DFT results

* Ba2AuAs (Fm-3m): BEEF-vdW energy of formation -1.05 eV per atom
* L12 Ni3Al, ε_[001] = -1%, uniaxial: HSE density of states within about 0.2 eV of the Fermi level 0.216 states/eV per atom, spin polarisation near the Fermi level 18.74 %, largest spin moment on one atom 0.526 μB, energy relative to the unstrained cell 0.411 meV/atom, uniaxial stress, positive in tension -1.276 GPa [measured: unstrained Ni3Al (cubic Cu3Au type (L1_2), Pm-3m): ordered moment 0.075 μB (for Ni, magnetisation)]
* WMoSn (I4/mmm, #139), biaxially strained by -0.5% in the (001) plane: revTPSS density of states within about 0.2 eV of the Fermi level 0.335 states/eV per atom
* Cs2SrZn2S4 (C2/m): r²SCAN mean electron mass 0.31 electron masses